Within HSEsol, C2 Ge1 Si4 Sn5 [Cm] is found to have a calculated energy gap of 0.0 eV.

h-magnesium oxide [P6$_3$/mmc] was studied in r²SCAN0, where its calculated min. direct gap equals 6.192 eV. In experiments on MgO (magnesia, Fm-3m), the band gap is 7.8 eV.

Au2 Ti1 [I4/mmm] was studied in vdW-DF-cx, where its V/N equals 17 Å^3/atom. In experiments on Au2 Ti1 (I4/mmm), the volume is 16.74 Å³/atom (diffraction).

Within DFT-PBEsol, CdZnSe2 [P-4m2] (remark: doubtful) is found to have a static dielectric constant ε$_0$ of 12.